DFT results

Within PW91, PbBi [P4/mmm] (-3% biaxial strain in the (110) plane) is found to have an electronic DOS in a window of about ±0.2 eV centered on the Fermi energy of 0.522 states/eV per atom and a Fermi-surface average of v_F of 10.69 10⁵ m/s.

Hf4SiC [Imma] was studied in r²SCAN, where its calculated VBM–CBM gap equals 0.0 eV.

Bi2CrCoO6 [P4mm] was studied in SevenNet-0 (machine-learned potential), where its V/N equals 12 Å³/atom.

Within PBEsol, LiBiO3 [R-3c] (remark: doubtful) is found to have a harmonic average of the effective mass of holes over crystal directions of 2.625 m0.

KLiH2S2 [P-4m2] (at 12 GPa) was studied in PBE0, where its calculated minimum direct band gap equals 4.108 eV.

Ca3GeS [Pm-3m] was studied in r²SCAN, where its ΔE (vs. Imma phase) equals 178.3 meV/atom.

ZrSi5C3Ge3 [Pm] (at 16 GPa) was studied in PBEsol, where its ρ equals 5.063 g/cc, its mean nearest-neighbour (NN) spacing equals 2.009 Å, its d_min(Ge–first shell) equals 2.380 Å, its longest center-to-vertex distance in the Ge coordination polyhedron equals 2.958 Å and its ΔV/V equals -13.42 %.

FeCo5O8 [R-3m] was studied in PBE+U, where its largest single-site spin moment (m_max) equals 4.260 μ_B.

Within PBEsol, CaMgFeH6 [F-43m] (+1.5% biaxial strain in the (110) plane) (remark: without LO-TO splitting) is found to have a top zone-centre optical mode of 1802 1/cm.

GdAlO3 [R-3c] (+3% uniaxial strain along [1-100], other dimensions held) was studied in PBE, where its total magnetic moment per atom equals 1.4 μB/atom.

Within TPSS, Ba2ZrPbO6 [Fm-3m] (+2% biaxial strain in the (111) plane) is found to have a calculated VBM–CBM gap of 2.0 eV.

MnFeCo3Ni3 [P-4m2] (+2.4% biaxial strain in the (001) plane) was studied in MEAM (force field), where its strain energy E_s equals 9.365 meV/atom and its ⟨σ_∥⟩ (tension positive) equals 5.284 GPa.

When SrZrO3 (Pnma) is measured, the volume is 13.79 Å³/atom (diffraction). SrZrO3 [R3m] was studied in CHGNet 0.3.0 (machine-learned potential), where its V/N equals 15 Å³/atom.

Within PET-OMAD-S+D3(BJ) (machine-learned potential), ordered In0.75Ga0.25Se [P3m1] (-2% biaxial strain in the (0001) plane) is found to have a strain energy E_s of 6.234 meV/atom and a ⟨σ_∥⟩ (tension positive) of -1.945 GPa.

Within PBEsol, Pt2CuAl [P4/mmm] (+3.6% uniaxial strain along [001]) is found to have a unit-cell edge length a of 3.895 Å, a c-axis lattice parameter of 3.626 Å, a ρ of 14.51 g/cc, a mean nearest-neighbour (NN) spacing of 2.661 Å, a d_min(Cu–first shell) of 2.661 Å and a longest center-to-vertex distance in the Cu coordination polyhedron of 2.754 Å.

Within PBEsol, VHI [P6_3/mmc] (at 2 GPa) is found to have an electronic DOS in a window of about ±0.2 eV centered on the Fermi energy of 1.175 states/eV per atom, a spin polarization around the Fermi energy of 100 % and a largest single-site spin moment (m_max) of 2.734 μ_B.